PBE+D3(BJ) gives monoclinic Pt$_{2}$Se$_{6}$V in C2/m, No. 12 (-1.5% biaxial strain in the (001) plane) an a of 18.77 Å, a cell length b of 3.603 Å, a lattice parameter c of 5.257 Å, a mass density of 8.546 g cm⁻³, an average nearest-neighbor distance of 2.506 Å and a shortest bond length from Pt to its first coordination sphere of 2.503 Å.

PBEsol gives tetragonal BaO$_{9}$Sn$_{3}$Sr$_{2}$ in P4/mmm, No. 123 (-1.6% biaxial strain in the (001) plane) an a of 4.019 Å, a lattice parameter c of 12.36 Å, a mass density of 6.757 g cm⁻³, an average nearest-neighbor distance of 2.186 Å, a shortest bond length from Sr to its first coordination sphere of 2.842 Å and a distance from Sr to its farthest first-shell neighbor of 2.861 Å.

In experiments on SrNbO3 (Pm-3m), a = 4.023 Å (cubic perovskite). PBEsol gives cubic perovskite SrNbO3 in Pm-3m an a of 4.019 Å, a mass density of 5.846 g cm⁻³, an average nearest-neighbor distance of 2.176 Å, a shortest bond length from O to its first coordination sphere of 2.009 Å and a distance from O to its farthest first-shell neighbor of 2.009 Å.

PBE gives La5Bi3 in P63/mcm an a of 9.734 Å, a lattice parameter c of 6.750 Å, a mass density of 7.925 g cm⁻³ and an average nearest-neighbor distance of 3.316 Å.

PBEsol predicts that Pb3ZrTi2O9 in Pm (+0.75% biaxial strain in the (001) plane) has an a of 5.831 Å, a cell length b of 3.992 Å, a lattice parameter c of 8.885 Å, a mass density of 7.944 g cm⁻³, an average nearest-neighbor distance of 2.017 Å and a shortest bond length from Pb to its first coordination sphere of 2.408 Å.

Measurements on AsCu3S4 (Pmn21) find a = 7.399, b = 6.428, c = 6.145 Å (diffraction, on the paper's own axes). Measurements on unstrained AsCu3S4 (enargite, Pmn21) find a density of 4.45 g/cm³ (specific gravity). r²SCAN gives enargite AsCu$_{3}$S$_{4}$ (-0.8% biaxial strain in the (001) plane) an a of 7.312 Å, a cell length b of 6.353 Å, a lattice parameter c of 6.151 Å, a mass density of 4.577 g cm⁻³, an average nearest-neighbor distance of 2.245 Å and a shortest bond length from S to its first coordination sphere of 2.224 Å.

PBEsol gives orthorhombic GeTa$_{2}$Te in Imm2, No. 44 (-1.5% biaxial strain in the (010) plane) an a of 3.473 Å, a cell length b of 3.670 Å, a lattice parameter c of 11.74 Å, a mass density of 12.48 g cm⁻³, an average nearest-neighbor distance of 2.651 Å and a shortest bond length from Ge to its first coordination sphere of 2.606 Å.

PBE predicts that orthorhombic Hf$_{3}$P$_{2}$SSe$_{2}$ in Amm2, No. 38 has an a of 3.540 Å, a cell length b of 12.58 Å, a lattice parameter c of 7.318 Å, a mass density of 8.027 g cm⁻³, an average nearest-neighbor distance of 2.588 Å and a shortest bond length from Se to its first coordination sphere of 2.583 Å.

PBE gives orthorhombic O$_{5}$TiW in Pmm2, No. 25 an a of 3.837 Å, a cell length b of 12.80 Å, a lattice parameter c of 3.851 Å, a mass density of 5.473 g cm⁻³ and an average nearest-neighbor distance of 1.823 Å.

As measured, Ti3C2Ge (P63/mmc) has a = 3.084, c = 17.8 Å (powder, energy-dispersive XRD) and a density of 5.55 g/cm³. PBEsol predicts that Ti3C2Ge in P63/mmc has an a of 3.065 Å, a lattice parameter c of 17.71 Å, a mass density of 5.536 g cm⁻³ and an average nearest-neighbor distance of 2.201 Å.

PBE predicts that orthorhombic ErFeGe in Pmc2$_{1}$, No. 26 has an a of 3.886 Å, a cell length b of 8.019 Å and a lattice parameter c of 6.962 Å.

r²SCAN predicts that ScInAlN3 in Imm2 has an a of 3.107 Å, a cell length b of 4.493 Å, a lattice parameter c of 9.350 Å, a mass density of 5.822 g cm⁻³ and an average nearest-neighbor distance of 2.130 Å.

In experiments on unstrained PbSe (rock salt, Fm-3m), a = 6.097 Å (1.2 K, neutron powder diffraction) and the density is 8.26 g/cm³. PBE gives rock-salt PbSe in Fm$\bar{3}$m, No. 225 (-3% uniaxial strain along [111]) an a of 6.200 Å, a mass density of 7.984 g cm⁻³, an average nearest-neighbor distance of 3.100 Å, a shortest bond length from Se to its first coordination sphere of 3.100 Å, a distance from Se to its farthest first-shell neighbor of 3.100 Å and a mean ε$_{trans}$ of 1.037 %.

r²SCAN predicts that trigonal GeSiSn in P3m1, No. 156 (-2.4% uniaxial strain along [0001]) has an a of 4.191 Å, a lattice parameter c of 10.00 Å, a mass density of 4.789 g cm⁻³, an average nearest-neighbor distance of 2.510 Å, a shortest bond length from Ge to its first coordination sphere of 2.430 Å and a distance from Ge to its farthest first-shell neighbor of 2.585 Å.

PBE predicts that orthorhombic Hg$_{4}$PbS$_{5}$ in Imm2, No. 44 (-1% biaxial strain in the (100) plane) has an a of 4.339 Å, a cell length b of 21.82 Å, a lattice parameter c of 5.992 Å, a mass density of 6.847 g cm⁻³, an average nearest-neighbor distance of 2.613 Å and a shortest bond length from S to its first coordination sphere of 2.586 Å.

PBE predicts that trigonal Al$_{3}$AsSb$_{2}$ in P3m1, No. 156 (+3% biaxial strain in the (11-20) plane) has an a of 4.374 Å, a lattice parameter c of 10.82 Å, a mass density of 3.785 g cm⁻³, an average nearest-neighbor distance of 2.618 Å, a shortest bond length from Sb to its first coordination sphere of 2.680 Å and a distance from Sb to its farthest first-shell neighbor of 2.756 Å.

PBEsol predicts that orthorhombic HfMoSi$_{4}$Zr$_{2}$ in Pmmm, No. 47 (at 10 GPa) has an a of 3.689 Å, a cell length b of 4.463 Å, a lattice parameter c of 7.514 Å, a mass density of 7.640 g cm⁻³, an average nearest-neighbor distance of 2.618 Å and an avg. NN distance at the Zr site (12 neighbors) of 2.815 Å.

r²SCAN predicts that TiMoN2 in P-6m2 (at 4 GPa) has an a of 2.865 Å, a lattice parameter c of 5.396 Å, a mass density of 7.436 g cm⁻³, an average nearest-neighbor distance of 2.130 Å and an avg. NN distance at the Mo site (6 neighbors) of 2.126 Å.

r²SCAN predicts that Ir3Co7 in P3m1 (at 2.5 GPa) has an a of 2.615 Å, a lattice parameter c of 20.30 Å, a mass density of 13.66 g cm⁻³, an average nearest-neighbor distance of 2.482 Å, a shortest bond length from Co to its first coordination sphere of 2.412 Å and a distance from Co to its farthest first-shell neighbor of 2.616 Å.

PBE predicts that trigonal C$_{4}$Si$_{2}$TaTi in P3m1, No. 156 (-1.5% uniaxial strain along [0001]) has an a of 3.243 Å, a lattice parameter c of 10.65 Å, a mass density of 5.701 g cm⁻³, an average nearest-neighbor distance of 1.943 Å, a shortest bond length from Ti to its first coordination sphere of 2.004 Å and a distance from Ti to its farthest first-shell neighbor of 2.086 Å.

When unstrained BaCl2 (Pnma) is measured, the density is 3.9 g/cm³ (298 K). When unstrained BaCl2 (hexagonal, P-62m) is measured, a = 8.113, c = 4.675 Å. PBEsol predicts that hexagonal BaCl$_{2}$ (-3% uniaxial strain along [0001]) has an a of 8.091 Å, a lattice parameter c of 4.464 Å, a mass density of 4.099 g cm⁻³, an average nearest-neighbor distance of 3.134 Å, a shortest bond length from Ba to its first coordination sphere of 3.042 Å and a distance from Ba to its farthest first-shell neighbor of 3.313 Å.

Experiment gives unstrained Cl2Ni (R-3m) a = 3.47 Å and a density of 3.55 g/cm³. PBE+D3(BJ) predicts that CdCl2-type Cl$_{2}$Ni in R$\bar{3}$m, No. 166 (-3% biaxial strain in the (0001) plane) has an a of 3.345 Å, a lattice parameter c of 17.43 Å, a mass density of 3.823 g cm⁻³, an average nearest-neighbor distance of 2.359 Å, a shortest bond length from Ni to its first coordination sphere of 2.359 Å and a distance from Ni to its farthest first-shell neighbor of 2.359 Å.

PBEsol gives monoclinic GaSn$_{11}$ in Cm, No. 8 (-2.4% biaxial strain in the (001) plane) an a of 17.75 Å, a cell length b of 5.471 Å, a lattice parameter c of 6.385 Å, a mass density of 7.461 g cm⁻³, an average nearest-neighbor distance of 2.917 Å and a shortest bond length from Ga to its first coordination sphere of 2.777 Å.

PBEsol gives W5Co in Cmmm an a of 3.165 Å, a cell length b of 13.01 Å, a lattice parameter c of 4.360 Å, a mass density of 18.10 g cm⁻³, an average nearest-neighbor distance of 2.651 Å and a shortest bond length from W to its first coordination sphere of 2.647 Å.

LDA predicts that monoclinic Ag$_{2}$In$_{2}$SSe$_{3}$ in C2, No. 5 (-0.75% uniaxial strain along [100]) has an a of 12.91 Å, a cell length b of 5.976 Å, a lattice parameter c of 5.913 Å, a mass density of 5.813 g cm⁻³, an average nearest-neighbor distance of 2.502 Å and a shortest bond length from S to its first coordination sphere of 2.445 Å.

In experiments on K2S (C1 (antifluorite), Fm-3m), the density is 1.805 g/cm³. LDA predicts that hexagonal K$_{2}$S in P6$_{3}$/mmc, No. 194 has an a of 5.125 Å, a lattice parameter c of 6.781 Å, a mass density of 2.373 g cm⁻³ and an average nearest-neighbor distance of 3.103 Å.

LDA gives TiMo3N4 in P-3m1 (-2% biaxial strain in the (0001) plane) an a of 2.755 Å, a lattice parameter c of 11.21 Å, a mass density of 8.829 g cm⁻³, an average nearest-neighbor distance of 2.107 Å, a shortest bond length from Ti to its first coordination sphere of 2.128 Å and a distance from Ti to its farthest first-shell neighbor of 2.128 Å.

LDA predicts that monoclinic GeO$_{4}$Si in P2$_{1}$, No. 4 has an a of 4.893 Å, a cell length b of 4.920 Å, a lattice parameter c of 6.887 Å, a mass density of 3.300 g cm⁻³, an average nearest-neighbor distance of 1.658 Å and a lattice parameter β (conventional cell) of 90.12 degrees.

PBEsol gives tetragonal CdO$_{4}$Y$_{2}$ in I4/mmm, No. 139 (at 4 GPa) an a of 4.055 Å, a lattice parameter c of 11.13 Å, a mass density of 6.428 g cm⁻³ and an average nearest-neighbor distance of 2.178 Å.

rev-vdW-DF2 gives trigonal GaGe$_{2}$SbTe$_{5}$ in P3m1, No. 156 (-1% biaxial strain in the (0001) plane) an a of 4.152 Å, a lattice parameter c of 16.90 Å, a mass density of 6.414 g cm⁻³, an average nearest-neighbor distance of 2.916 Å, a shortest bond length from Sb to its first coordination sphere of 2.994 Å and a distance from Sb to its farthest first-shell neighbor of 3.178 Å.

LDA gives trigonal Cd$_{3}$SeTe$_{2}$ in P3m1, No. 156 an a of 4.429 Å, a lattice parameter c of 10.82 Å, a mass density of 6.063 g cm⁻³ and an average nearest-neighbor distance of 2.680 Å.

r²SCAN gives monoclinic GeSi$_{3}$ in P2/m, No. 10 (-0.8% biaxial strain in the (100) plane) an a of 6.737 Å, a cell length b of 3.858 Å, a lattice parameter c of 6.671 Å, a mass density of 3.182 g cm⁻³, an average nearest-neighbor distance of 2.357 Å and a shortest bond length from Si to its first coordination sphere of 2.345 Å.